Calculated properties

We ran SevenNet-l3i5 (machine-learned potential) on B2 AuMg [Pm-3m] and found that its longitudinal wave speed c_L in a polycrystal is 3.090 km/s, its isotropic aggregate V_S is 0.944 km/s and its elastic Debye temperature θ_D is 121.9 K.
When cubic ZrCu2Al [Fm-3m, cubic] (on the lattice of ZrCu2Cd) is calculated with MACE-MPA-0 (machine-learned potential), the longitudinal wave speed c_L in a polycrystal is 5.079 km/s, the isotropic aggregate V_S is 2.870 km/s and the elastic Debye temperature θ_D is 372.8 K.
We ran DFT-LDA on trigonal HfTiTaN3 [P-3m1, trigonal] (P-3m1 order with 33% unlike pairs) and found that its longitudinal wave speed c_L in a polycrystal is 6.795 km/s, its isotropic aggregate V_S is 3.832 km/s and its elastic Debye temperature θ_D is 585.6 K.
We ran MACE-MPA-0 (machine-learned potential) on cubic PdGeAs [F-43m, cubic] and found that its longitudinal wave speed c_L in a polycrystal is 3.642 km/s, its isotropic aggregate V_S is 1.242 km/s and its elastic Debye temperature θ_D is 157.9 K.
When cubic W7Co [Im-3m, cubic] is calculated with MACE-MPA-0 (machine-learned potential), the longitudinal wave speed c_L in a polycrystal is 5.068 km/s, the isotropic aggregate V_S is 2.575 km/s and the elastic Debye temperature θ_D is 344.2 K.
We ran MACE-MPA-0 (machine-learned potential) on cubic Mg7Nb [Fm-3m, cubic] and found that its longitudinal wave speed c_L in a polycrystal is 5.526 km/s, its isotropic aggregate V_S is 2.931 km/s and its elastic Debye temperature θ_D is 351.4 K.
When cubic NaScPd6O8 [Pm-3, cubic] is calculated with DFT (PBE) (remark: doubtful), the longitudinal wave speed c_L in a polycrystal is 5.618 km/s, the isotropic aggregate V_S is 2.585 km/s and the elastic Debye temperature θ_D is 377.6 K.
When cubic LaAu [Pm-3m, cubic] is calculated with PET-OMAD-S (machine-learned potential), the longitudinal wave speed c_L in a polycrystal is 2.882 km/s, the isotropic aggregate V_S is 1.036 km/s and the elastic Debye temperature θ_D is 118.5 K.
We ran GFN1-xTB (tight binding) on cubic ordered Si0.5Ge0.5 [F-43m, cubic] (on the lattice of SiSn) and found that its longitudinal wave speed c_L in a polycrystal is 5.609 km/s, its isotropic aggregate V_S is 2.946 km/s and its elastic Debye temperature θ_D is 325.1 K.
We ran DFT (PBEsol) on rock-salt yttrium mononitride [Fm-3m, cubic] and found that its longitudinal wave speed c_L in a polycrystal is 7.575 km/s, its isotropic aggregate V_S is 4.643 km/s and its elastic Debye temperature θ_D is 628.3 K.
We ran DFT (PBE) on NaBaIn3P4 [P-43m] (remark: doubtful) and found that its longitudinal wave speed c_L in a polycrystal is 3.541 km/s, its isotropic aggregate V_S is 1.245 km/s and its elastic Debye temperature θ_D is 135.9 K.
When cubic Al3Co [Pm-3m, cubic] is calculated with EAM (force field), the longitudinal wave speed c_L in a polycrystal is 6.522 km/s, the isotropic aggregate V_S is 3.468 km/s and the elastic Debye temperature θ_D is 465.9 K.
We ran PET-MAD-S 1.6 (machine-learned potential) on cubic Cu3In [Pm-3m, cubic] (on the lattice of Cu3Ge) and found that its longitudinal wave speed c_L in a polycrystal is 5.284 km/s, its isotropic aggregate V_S is 2.671 km/s and its elastic Debye temperature θ_D is 385.3 K.
Measurements on unstrained CuAl2 (I4/mcm) find a Debye temperature of 402 K (single crystal, from elastic constants, pulse-echo-overlap elastic constants at 4.2 K). When cubic copper dialuminide [Fm-3m, cubic] (on the lattice of PtAl2) is calculated with PET-MAD-S 1.6 (machine-learned potential), the longitudinal wave speed c_L in a polycrystal is 6.289 km/s, the isotropic aggregate V_S is 3.796 km/s and the elastic Debye temperature θ_D is 483.7 K.
When L12 Ag3Mg is calculated with PET-OMat-S (machine-learned potential), the longitudinal wave speed c_L in a polycrystal is 3.688 km/s, the isotropic aggregate V_S is 1.797 km/s and the elastic Debye temperature θ_D is 229.6 K.
Measurements on Ru (A3, P63/mmc) find a Debye temperature of 580 K. Measurements on Ru (P63/mmc) find a longitudinal speed of sound of 6.75 km/s (single crystal). Measurements on Ru (hcp, P63/mmc) find a transverse speed of sound of 3740 m/s. We ran GFN1-xTB (tight binding) on Ru [Fm-3m] and found that its longitudinal wave speed c_L in a polycrystal is 5.896 km/s, its isotropic aggregate V_S is 3.553 km/s and its elastic Debye temperature θ_D is 484.7 K.
When ScN (Fm-3m) is measured, the Debye temperature is 721 K. We ran DFT (PBEsol) on rock-salt ScN [Fm-3m] and found that its longitudinal wave speed c_L in a polycrystal is 9.957 km/s, its isotropic aggregate V_S is 6.151 km/s and its elastic Debye temperature θ_D is 903.2 K.
When cubic ScTiIr4 [F-43m, cubic] is calculated with PET-MAD-S 1.6 (machine-learned potential), the longitudinal wave speed c_L in a polycrystal is 4.993 km/s, the isotropic aggregate V_S is 2.520 km/s and the elastic Debye temperature θ_D is 332.4 K.
When ReO3 (Pm-3m) is measured, the Debye temperature is 544 K (ReO3 type, single crystal, 78 K, from elastic constants). We ran PET-MAD-S 1.6 (machine-learned potential) on cubic rhenium trioxide [Pm-3m, cubic] and found that its longitudinal wave speed c_L in a polycrystal is 7.621 km/s, its isotropic aggregate V_S is 4.206 km/s and its elastic Debye temperature θ_D is 591.3 K.
In experiments on unstrained HgS (cinnabar, P3121), the longitudinal speed of sound is 2.4 km/s and the transverse speed of sound is 1.27 km/s. In experiments on unstrained HgS (phase not stated), the Debye temperature is 152 K (calorimetric, extrapolated to 0 K). When cubic mercuric sulfide [F-43m, cubic] (on the lattice of HgSe) is calculated with Stillinger-Weber (force field), the longitudinal wave speed c_L in a polycrystal is 3.360 km/s, the isotropic aggregate V_S is 1.845 km/s and the elastic Debye temperature θ_D is 201.3 K.
We ran CHGNet 0.3.0 (machine-learned potential) on cubic copper manganese antimonide [F-43m, cubic] (remark: not the ground state) and found that its longitudinal wave speed c_L in a polycrystal is 3.915 km/s, its isotropic aggregate V_S is 1.244 km/s and its elastic Debye temperature θ_D is 159.1 K.
We ran DFT (PBE) on tetragonal CrHfN2 [P4/mmm, tetragonal] and found that its longitudinal wave speed c_L in a polycrystal is 6.677 km/s, its isotropic aggregate V_S is 3.966 km/s and its elastic Debye temperature θ_D is 594.8 K.
When cubic PtAu3 [Pm-3m, cubic] (on the lattice of Ru3Pt) is calculated with PET-OMAD-S (machine-learned potential), the longitudinal wave speed c_L in a polycrystal is 5.058 km/s, the isotropic aggregate V_S is 1.970 km/s and the elastic Debye temperature θ_D is 277.9 K.
In experiments on Au (Fm-3m), the Debye temperature is 165 K (compiled low-temperature limit). In experiments on Au (phase not stated), the longitudinal speed of sound is 3.24 km/s (bulk (plate) velocity) and the transverse speed of sound is 1200 m/s (from measured elastic properties). When orthorhombic gold [Cmcm, orthorhombic] is calculated with DFT (PBE), the longitudinal wave speed c_L in a polycrystal is 3.019 km/s, the isotropic aggregate V_S is 1.096 km/s and the elastic Debye temperature θ_D is 141.4 K.